Crystal & Space group & Case & Theory & Remark & top zone-centre optical mode [cm-1] & experiment \\
\hline
rhombohedral CdSn3S3Te & R3m, rhombohedral & - & PET-OMat-S (machine-learned potential) & without LO-TO splitting & 257 & - \\
In3Al2PSb4 & Cm & - & PET-OMat-S+D3(BJ) (machine-learned potential) & without LO-TO splitting & 398 & - \\
rhombohedral ordered Hg0.8Zn0.2S0.8Se0.2 & R3m, rhombohedral & - & SevenNet-0 (machine-learned potential) & without LO-TO splitting & 278 & - \\
monoclinic Pb2HgSTeSe & Cm, monoclinic & - & r²SCAN & without LO-TO splitting & 205 & - \\
trigonal MgLaNi2P2 & P-3m1, trigonal & - & r²SCAN & without LO-TO splitting & 312 & - \\
orthorhombic BaCa5ZrO8 & Immm, orthorhombic & - & MACE-MPA-0 (machine-learned potential) & without LO-TO splitting & 569 & - \\
monoclinic CoFe4Ni3 & C2, monoclinic & - & MEAM (force field) & without LO-TO splitting & 286 & - \\
monoclinic Ca3Al2In4 & C2/m, monoclinic & - & r²SCAN & without LO-TO splitting & 280 & - \\
monoclinic Ba4PtTeI2 & P2/m, monoclinic & - & MACE-MPA-0 (machine-learned potential) & without LO-TO splitting & 107 & - \\
orthorhombic Na2AgCl & Cmcm, orthorhombic & - & GGA-PBEsol & without LO-TO splitting & 204 & - \\
tetragonal Ta3PdNi2 & P4/mmm, tetragonal & - & HSE & without LO-TO splitting & 226 & - \\
orthorhombic Mg5Pt6Al & Immm, orthorhombic & - & MACE-MPA-0 (machine-learned potential) & without LO-TO splitting & 308 & - \\
monoclinic La4WAs2Te & P2/m, monoclinic & - & HSE12 & without LO-TO splitting & 177 & - \\
trigonal ordered Cd0.5Hg0.5S0.5Te0.5 & P3m1, trigonal & - & GGA-PBEsol & without LO-TO splitting & 240 & - \\
CaFeCoSiGe & P4mm & - & MACE-MPA-0 (machine-learned potential) & without LO-TO splitting & 335 & - \\
monoclinic La3NOS2 & C2/m, monoclinic & - & MACE-MPA-0+D3(BJ) (machine-learned potential) & without LO-TO splitting & 519 & - \\
chloranil (C6Cl4O2) & - & - & rVV10 & without LO-TO splitting & 1631 & highest zone-centre phonon 1690 cm⁻¹ (powder, FTIR absorption) \\
KNaTa2O6 & Amm2 & - & GGA-PBEsol & without LO-TO splitting & 875 & - \\
cubic Sr2UCdO6 & Fm-3m, cubic & - & PET-OMat-S (machine-learned potential) & without LO-TO splitting & 766 & - \\
orthorhombic MoAu3 & Pmmn, orthorhombic & - & EAM (force field) & without LO-TO splitting & 140 & - \\
orthorhombic BeCd2SeTe2 & Imm2, orthorhombic & - & SevenNet-0+D3(BJ) (machine-learned potential) & without LO-TO splitting & 441 & - \\
TaSi5C6 & P-4m2 & - & GFN1-xTB (tight binding) & without LO-TO splitting & 765 & - \\
Mg2AlTaO6 & R3 & - & MACE-MPA-0 (machine-learned potential) & without LO-TO splitting & 788 & - \\
tetragonal Pd2NiSn & P4/mmm, tetragonal & - & GGA-PBEsol & without LO-TO splitting & 224 & - \\
tetragonal Ti7As & I4/mmm, tetragonal & - & PET-MAD-S 1.6 (machine-learned potential) & without LO-TO splitting & 264 & - \\
monoclinic La4CoBi2 & P2_1/m, monoclinic & - & GGA-PBEsol & without LO-TO splitting & 186 & - \\
tetragonal Hf2Rh2Zn & P4/mbm, tetragonal & - & PET-OMat-S (machine-learned potential) & without LO-TO splitting & 199 & - \\
C5H5Br2N & Pca21 & at 3 GPa & r²SCAN+D3(BJ) & without LO-TO splitting & 3243 & - \\
monoclinic ordered K1.5Na0.5AuSb & Pm, monoclinic & - & SevenNet-0 (machine-learned potential) & without LO-TO splitting & 172 & - \\
orthorhombic Ca2LaPt2PdCd3 & Amm2, orthorhombic & - & PET-OMat-S (machine-learned potential) & without LO-TO splitting & 176 & - \\
Bi2SbSe4 & Imma & - & GGA-PBEsol & without LO-TO splitting & 167 & - \\
monoclinic NbAl6 & C2/m, monoclinic & - & r²SCAN & without LO-TO splitting & 345 & - \\